First-principles data

r²SCAN predicts that the (10-10) facet of WRu5 [P-62m] (12.2 Å film) has an electronic density of states near the Fermi level (within about 0.2 eV) of 1.067 states/eV per atom.
r²SCAN gives BaHfSe3 [Cmcm] a CBM effective mass of 0.26 m₀.
Measurements on BaZrF6 (Cmme) find a volume of 15.02 Å³/atom (293 K, diffraction). HSE06 predicts that beta-BaZrF6 has an average volume per atom of 15.1 Å^3/atom.
PBEsol predicts that a phosphorus atom occupying a tellurium lattice site (6-fold site) in a sheet of As4S3Te3 (1 in 6) (remark: doubtful) has a workfunction of 5.84 eV.
r²SCAN+rVV10 gives neutral antisite lead on the bromine sublattice in Pb2GeBr6 [P-31m] (27-atom cell, from the pure elements) (remark: doubtful) a formation enthalpy of 3.14 eV.
HISS gives the (001) facet of KGaSe2 [C2/c] (16.1 Å film) a computed direct band gap of 3.805 eV.
TM gives the (110) facet of HfMoSi4 [P4/mmm] (9.1 Å film) an electronic density of states near the Fermi level (within about 0.2 eV) of 0.527 states/eV per atom.
HSE06 gives the (110) facet of LiO [Pnma] (7.9 Å film) an electron affinity of 1.44 eV.
PBEsol gives a bismuth atom occupying a selenium lattice site in MgCd2SSe2 [Imm2] (1 in 10) a substitution energy E_sub of 2.93 eV.
PBEsol predicts that a neutral arsenic vacancy in Al5P3As2 [C2] (30-atom cell, from the pure elements) has a formation enthalpy of 4.00 eV.
PBEsol gives Ca2Cu2PAs [P-6m2] a bulk modulus of 76 GPa.
r²SCAN gives a neutral barium vacancy in Ba2ZnAl7 [P-4m2] (40-atom cell) an electronic density of states near the Fermi level (within about 0.4 eV) of 0.334 states/eV per atom.
r²SCAN gives a potassium atom occupying a calcium lattice site in CaCuO2 [P4/mmm] (1 in 8) a substitution energy E_sub of 4.20 eV.
LDA gives the (110) surface of Y3Co2Zn [P4/mmm] (9.4 Å film) (remark: doubtful: it includes the strain energy of another functional's geometry) a surface energy γ of 1.49 J m⁻².
r²SCAN gives a neutral zinc vacancy in TiCu3Zn4 [P4/mmm] (32-atom cell) an electronic density of states near the Fermi level (within about 0.4 eV) of 0.503 states/eV per atom.
r²SCAN predicts that a neutral iridium vacancy in Ca2IrB [R3m] (28-atom cell, from the pure elements) has a formation enthalpy of 2.38 eV.
r²SCAN predicts that the (110) facet of Sr3Au2Sn [P4/mmm] (8.0 Å film) has a workfunction of 2.74 eV.
LDA predicts that a manganese atom occupying an iron lattice site in FeAl3Si2 [I4cm] (1 in 4) has a substitution energy E_sub of 0.32 eV.
r²SCAN+D3(BJ)-ATM gives Y5HfN6 [C2/m] an electronic density of states near the Fermi level (within about 0.4 eV) of 0.121 states/eV per atom.
LDA gives MgNb2Ir2 [P4/mbm] an electronic density of states near the Fermi level (within about 0.4 eV) of 0.646 states/eV per atom.
vdW-DF2 gives Cl substituting for S in CrS2 [Pa-3] (6.25% Cl) an electronic density of states near the Fermi level (within about 0.4 eV) of 0.303 states/eV per atom, a spin polarization around the Fermi energy of 10.59 %, a net magnetic moment of the simulation cell (spin only) of 17.32 μB and a largest local magnetic moment (spin contribution) of 2.552 μB.
LDA gives P substituting for C (site 1 of 2) in Ti2CN [P-1] (1 in 6) an electronic density of states near the Fermi level (within about 0.4 eV) of 0.349 states/eV per atom.
GAM gives Hf3ZrTi2N6 [P1] an electronic density of states near the Fermi level (within about 0.4 eV) of 0.374 states/eV per atom.
HSE06 predicts that CdSn2S3 [Imm2] (remark: doubtful) has a computed direct band gap of 1.219 eV.